| Crystal | Symmetry | Case | Method | Remark | Result | experiment |
|---|---|---|---|---|---|---|
| CoNi<sub>3</sub>Si<sub>8</sub> | Pmmm | neutral V<sub>Si</sub> (next to 1 Co and 3 Ni), 24-atom simulation cell | DFT (PBE) | - | density of states within about 0.4 eV of the Fermi level 0.254 states/eV per atom | - |
| ScBi<sub>2</sub>FeO<sub>6</sub> | R3 | Cd<sub>Bi</sub> (site 2 of 2), sublattice concentration 1/6 | DFT (PBEsol) | doubtful: the moment doesn't fit the electron count, so bands are partly filled on this k-mesh | net spin moment of the cell 12.75 μB; largest spin moment on one atom 3.925 μB | - |
| Pt2GeSi | Pmn21 | - | PET-OMAD-S (machine-learned potential) | - | lowest optical phonon at the zone centre (negative if imaginary) 30.74 cm⁻¹ | - |
| RuMo3Si8 | Cmmm | - | DFT (r2SCAN) | - | density of states within about 0.4 eV of the Fermi level 0.298 states/eV per atom | - |
| TiGe2O6 | C2 | - | DFT (PBE) | doubtful | hole mass (harmonic mean over directions) 4.636 m_e | - |
| body-centered cubic W | - | - | DFT (PBE) | - | volume 16.2 Å³ per atom | volume 15.85 Å³/atom (diffraction) |
| epsilon-MoO<sub>3</sub> | - | - | vdW-DF2 | doubtful | electron effective mass 1.01 electron masses | - |
| CaSi | - | (001) thin film, approx. thickness 8 Å, Sr instead of the outermost Ca | DFT (PBE) | - | density of states within about 0.2 eV of the Fermi level 0.480 states/eV per atom | - |
| AlTaO<sub>4</sub> | P2/c | neutral V<sub>Ta</sub>, 24-atom simulation cell | DFT (PBEsol) | - | net spin moment of the cell 5 μB; largest spin moment on one atom 0.731 μB | - |
| Ta<sub>2</sub>NbGe<sub>6</sub> | C222 | - | DFT (r2SCAN) | - | density of states within about 0.4 eV of the Fermi level 0.314 states/eV per atom | - |
| PtCoO<sub>2</sub>(11-20) surface | R-3m | film thickness 4.2 Å | DFT (PBEsol) | - | surface energy 1.97 J/m² | - |
| RuCoAl<sub>2</sub>(1 1 0) surface | P4/mmm | film thickness 4.1 Å | MACE-MPA-0 (machine-learned potential) | - | surface energy 2.13 J/m² | - |
| wurtzite GaP(11-20) surface | - | film thickness 5.8 Å | PBEsol+D3(BJ) | - | surface energy 1.10 J/m² | GaP (F-43m): surface energy 0.94 J/m² ((110) face, fracture energy, fracture experiments) |
| Cd₃SSeTe | No. 156 | neutral Cd interstitial (Cdᵢ), 24-atom host supercell | PBE+D3(BJ) | doubtful | net spin moment of the cell 0.182 μB; largest spin moment on one atom 0.071 μB | - |
| PtSnMoSe<sub>6</sub> | R3 | 2D sheet, 2-layer stack | rev-vdW-DF2 | - | mean distance to the nearest neighbour 2.530 Å; height between the outermost atoms 8.495 Å | - |
| Ni2Au | C2/m | - | DFT (PBEsol) | - | magnetic moment 0.36 μB per atom | - |